Calculated properties

| crystal | space group | system | theory | remark | result | measured |
|---|---|---|---|---|---|---|
| Se | P3121 | +2% uniaxial strain along [0001] | PBE+D3(BJ) | - | softest optical mode frequency at q = 0 (negative if unstable) 125.5 cm⁻¹ | - |
| wurtzite GaAs | - | uniaxially strained by +2.4% along [0001] | GW (G₀W₀@PBE) | - | computed band gap 0.70 eV | unstrained GaAs (phase not stated): band gap 1.4 eV (cesiated surface) |
| SnHfSi2O8 | Imm2 | - | r2SCAN meta-GGA | - | computed band gap 3.73 eV | - |
| AgInPt₃O₈ | No. 160 | - | PW91 | - | computed band gap 0.53 eV | - |
| Ni₂ZnGe | No. 225 | - | r2SCAN meta-GGA | - | bulk modulus B 176 GPa | - |
| CsAuBr₂Cl | No. 8 | - | DFT (PBE) | - | mean atomic volume 36.0 Å³ per atom | - |
| MoCo2 | Fd-3m | - | DFT-LDA | - | net magnetization 0.00 μB per atom | - |
| Nb₂W₃ | No. 69 | - | r2SCAN meta-GGA | - | lattice parameter a 3.208 angstrom; cell parameter along the b axis 4.530 angstrom; unit-cell parameter c 22.83 angstrom; ρ 14.76 g/cm^3; mean NN distance 2.750 angstrom | - |
| ScTaCl₈ | No. 3 | - | PBE+D3(BJ) | - | mean atomic volume 26.3 Å³ per atom | - |
| ordered CdS₀.₅Se₀.₅ | No. 156 | ε_biax = -1.5% in the (112̄0) plane | MACE-MPA-0 (machine-learned potential) | - | softest optical mode frequency at q = 0 (negative if unstable) 35.90 cm⁻¹ | - |
| WSSe | No. 187 | ε_biax = +4.5% in the (0001) plane | GFN1-xTB (tight binding) | - | computed band gap 0.53 eV | WSSe (P3m1): optical gap 1.9 eV (film, 1 layer, 0 K, photoluminescence) |
| ScNi₆C₂Te₂ | No. 6 | ε_biax = +2.4% in the (100) plane | r2SCAN meta-GGA | - | D(E) averaged from about 0.4 eV below to about 0.4 eV above EF 0.538 states/eV per atom | - |
| cubic diamond (C) | - | - | DFT (PBEsol) | - | Poisson's ratio (Hill) 0.079; Vickers hardness (empirical model) 79.65 GPa; longitudinal acoustic velocity (polycrystalline average) 18.03 km/s; aggregate shear-wave velocity VS 12.19 km/s; Debye temperature from elastic constants 2228 K | Poisson's ratio 0.07 (diamond, CVD), Knoop hardness 7000 kgf/mm² (diamond, natural), longitudinal speed of sound 17.5 km/s (diamond), transverse speed of sound 12.31 km/s (cubic, 298 K, quasi-isotropic), Debye temperature 1850 K (diamond) |
| La₂Cu₂Ag | No. 127 | using the La₂Cu₂In cell parameters | LDA (VWN) | doubtful | D(E) averaged from about 0.2 eV below to about 0.2 eV above EF 0.678 states/eV per atom | - |
| KMnSb | No. 129 | - | DFT (PBEsol) | - | mean atomic volume 27.6 Å³ per atom | volume 29.00 Å³/atom (diffraction) |
| Nd₂SbO₂ | No. 139 | +2% biaxial (110) strain at constant perpendicular cell length | DFT (PBE) | doubtful | D(E) averaged from about 0.2 eV below to about 0.2 eV above EF 1.877 states/eV per atom | - |
| ScAl₂N₃ | No. 186 | - | AM05 | - | relative permittivity εr (electronic contribution, averaged over directions) 5.521; direction-averaged n(0) 2.350; Δn (ne − no) -0.003 | - |
| ordered In₀.₇₅Al₀.₂₅P | No. 115 | using the Ga₃AlP₄ cell parameters | GW (G₀W₀@PBEsol) | - | computed band gap 1.90 eV | In0.75Al0.25P (alloy, P63mc): band gap 2.05 eV (nanostructure, 300 K, cathodoluminescence) |
| NbLi | Pm-3m | - | DFT (PBEsol) | - | mean atomic volume 14.8 Å³ per atom | - |
| MgO | No. 225 | - | DFT (PBEsol) | - | relative permittivity εr (electronic contribution, averaged over directions) 3.164 | electronic permittivity 2.95 (rocksalt, single crystal, 295 K, infrared reflectance) |
| ZrCuSi₂ | No. 129 | ε_biax = -1% in the (001) plane | r2SCAN meta-GGA | - | lattice parameter a 3.651 angstrom; unit-cell parameter c 9.192 angstrom; ρ 5.719 g/cm^3; mean NN distance 2.521 angstrom; minimum first-shell distance around Cu 2.382 angstrom; maximum first-shell bond length around copper 2.581 angstrom | - |
| SiO₂ | No. 82 | +1.5% biaxial (110) strain at constant perpendicular cell length | DFT (PBE) | - | ΔE vs. the undeformed cell 0.912 meV/atom; avg. in-plane stress (+ = tension) 0.930 GPa | - |
| Mo₂P₃F₃ | No. 65 | P = 1.5 GPa | r2SCAN meta-GGA | - | maximum first-shell bond length around molybdenum 2.333 angstrom; relative volume variation -1.369 % | - |
| CoPtNi | No. 107 | - | DFT (PBE) | - | unscreened plasma frequency along c 5.241 eV; (ρλ)_avg over directions 6.280 10⁻¹⁶ Ω m²; basal-plane resistivity scaling figure of merit (ρ0λ) 5.196 10⁻¹⁶ Ω m²; ρλ along the c-axis 10.78 10⁻¹⁶ Ω m² | - |